Calculated properties

## orthorhombic KScVO$_{4}$F in Pna2$_{1}$
DFT-r2SCAN results
energy of formation: -3.14 eV per atom

## hexagonal CsNdO$_{2}$ in P6$_{3}$/mmc
r2SCAN+rVV10 results
volume: 19.9 Å³ per atom
experimental value: volume 20.03 Å³/atom (diffraction)

## RbCo5S8 in C2/m
DFT-HSE06 results
calculated least direct gap: 1.65 eV

## TlHg2Cl5 in P21/m, (010) surface
r2SCAN+rVV10 results
surface energy: 0.17 J/m²

## half-Heusler TiCoSb
G0W0 with spin-orbit coupling results
calculated band gap: 1.31 eV

## Cr2ScNdB8 in Amm2
DFT-r2SCAN results
remark: 4f moments left out
largest atomic moment: 1.70 μB
magnetisation: 0.00 T
size of the spin polarisation at Fermi level: 0.00 %
lead of parallel spins over the best other order: -231.8 meV per magnetic atom

## cubic Ir$_{8}$Pt$_{8}$BeSi$_{7}$ in F-43m
DFT-r2SCAN results
energy of formation: -0.67 eV per atom

## orthorhombic RhIr$_{2}$Sn$_{3}$ in Amm2, spin-orbit: if heavy
the Boltzmann equation for a metal (r2SCAN, scaled by Ziman's formula, with PBEsol's spin-orbit correction) results
phonon-limited resistivity at 77 K by Ziman's formula in r2SCAN, with any correction for spin-orbit coupling: 1.25 μΩ cm

## rock-salt CaTe in Fm-3m, temperature: 300
Boltzmann equation in r2SCAN results
mean lattice thermal conductivity in r2SCAN at 300 K: 10.0 W/(m K)
lattice thermal conductivity in its worst direction at 300 K by the Boltzmann equation in r2SCAN: 10.01 W/(m K)
ratio of the best direction's lattice thermal conductivity to the worst's at 300 K by the Boltzmann equation in r2SCAN: 1.00
mean width of the phonons, as a share of their frequency, at 300 K by the Boltzmann equation in r2SCAN: 1.42 %
share of the lattice thermal conductivity that is tunnelling between modes at 300 K by the Boltzmann equation in r2SCAN: 0.51 %

## Mg2Ni4SnSb in P4/mmm
DFT-r2SCAN results
mean linear thermal expansion at 300 K in the full quasi-harmonic approximation by r2SCAN: 20.7 10⁻⁶/K
share of the positive part of the expansion at 300 K that modes with a negative Grüneisen parameter cancel, by r2SCAN: 0.00 %

## rhombohedral CoGaV$_{3}$Se$_{8}$ in R3m
DFT-r2SCAN results
energy of formation: -0.80 eV per atom

## MgAs2Br2 in R-3m
rev-vdW-DF2 results
volume: 26.6 Å³ per atom

## tetragonal CsPd$_{2}$P$_{2}$ in I4/mmm
DFT-r2SCAN results
root-mean-square Fermi velocity: 7.06 10⁵ m/s
plasma frequency along a: 5.78 eV
plasma frequency along b: 5.78 eV
plasma frequency along c: 1.00 eV
ratio of the middle to the lowest plasma frequency: 5.8

## hexagonal InGa$_{3}$N$_{4}$ in P6$_{3}$mc
DFT-r2SCAN results
lattice thermal conductivity along a at 300 K by the Boltzmann equation in r2SCAN: 74.73 W/(m K)
lattice thermal conductivity along b at 300 K by the Boltzmann equation in r2SCAN: 74.73 W/(m K)
lattice thermal conductivity along c at 300 K by the Boltzmann equation in r2SCAN: 88.44 W/(m K)
free path beyond which half of the heat is carried at 300 K by the Boltzmann equation in r2SCAN: 367.6 nm
mean lattice thermal conductivity with one isotope of each element at 300 K by the Boltzmann equation in r2SCAN: 86.69 W/(m K)
share of the heat-carrying phonons' scattering that is by four-phonon collisions at 300 K by the Boltzmann equation in r2SCAN: 4.0 %
experimental value: In0.25Ga0.75N (alloy, P63mc): thermal conductivity 2.8 W/(m K) (film, 608 nm, 295 K, time-domain thermoreflectance)

## tetragonal YCu$_{2}$Ge$_{2}$ in I4/mmm
DFT-r2SCAN results
shear modulus: 61 GPa
Young's modulus: 155 GPa

## trigonal HgGe$_{3}$Si$_{4}$As$_{2}$ in P-3m1
G₀W₀@r2SCAN (with r2SCAN's spin-orbit coupling added) results
calculated least direct gap by G0W0 with spin-orbit coupling: 0.95 eV
calculated excess of the least direct gap over the band gap by G0W0 with spin-orbit coupling: 0.19 eV

## orthorhombic Cu$_{3}$NiPd$_{2}$O$_{6}$ in Pmna, temperature: 300
DFT-r2SCAN results
remark: without scattering by spins
lattice thermal conductivity in its best direction at 300 K by the Boltzmann equation in r2SCAN: 49.81 W/(m K)
mean lattice thermal conductivity with one isotope of each element at 300 K by the Boltzmann equation in r2SCAN: 47.73 W/(m K)
lattice thermal conductivity along a at 300 K by the Boltzmann equation in r2SCAN: 49.65 W/(m K)
lattice thermal conductivity along b at 300 K by the Boltzmann equation in r2SCAN: 36.37 W/(m K)
lattice thermal conductivity along c at 300 K by the Boltzmann equation in r2SCAN: 49.81 W/(m K)

## orthorhombic Ca$_{4}$YAsS$_{4}$ in Immm, (130) surface
r2SCAN+rVV10 results
surface energy: 0.82 J/m²

## orthorhombic Sc$_{4}$N$_{3}$ in Cmmm
DFT-r2SCAN results
shear modulus: 118 GPa
Young's modulus: 286 GPa

## trigonal LuCuTe$_{2}$ in P3m1, (11-20) surface
DFT-r2SCAN results
surface energy: 0.54 J/m²

## cubic Ca$_{3}$SbO in Pm-3m
DFT-r2SCAN results
bulk modulus: 62 GPa

## cubic Ti$_{3}$Ir$_{2}$ZnC in Fd-3m
DFT-PBEsol results
volume: 13.3 Å³ per atom

## CaCu6O8 in Fm-3m
DFT-r2SCAN results
volume: 12.8 Å³ per atom

## Cs2CuVTe3S in Pca21
DFT-r2SCAN results
energy of formation: -0.86 eV per atom